First-principles data

| formula | space group | system | measured | theory | remark | electron-phonon resistivity at 300 K [micro-ohm cm] |
|---|---|---|---|---|---|---|
| Zr2CS MAX phase | - | biaxial ε∥ = +3%, (10-10) plane | unstrained Zr2CS (211 MAX phase, hexagonal, P63/mmc): resistivity 176 μΩ cm (ceramic, 99.2% dense, 293.15 K, four-probe) | r²SCAN | - | 20.7 |
| NbHfGe2 | R-3m | - | - | r²SCAN | - | 52.0 |
| Mo4Nb3 | R3m | - | - | GGA-PBEsol | - | 5.7 |
| NiZrSb | P6_3mc | at the lattice parameters of TiNiSb | - | GGA-PBEsol | - | 47.0 |
| Sn3NiBa | I4mm | at the lattice parameters of SrNiSn3 | - | GGA-PBEsol | - | 17.9 |
| VNbTaN3 | P3 | - | - | GGA-PBEsol | - | 24.8 |
| ZrP | R3m | - | - | GGA-PBEsol | doubtful | 31.4 |
| CoTiSi | P6_3mc | - | - | r²SCAN | - | 75.6 |
| SnInZr2 | P4/mmm | - | - | r²SCAN | - | 18.9 |
| D022 Pt3Ta | - | - | - | GGA-PBEsol | - | 12.4 |
| AuAg3 | P-6m2 | - | - | r²SCAN | - | 2.7 |
| Pd2CuAl3 | P-3m1 | - | - | GGA-PBEsol | - | 7.6 |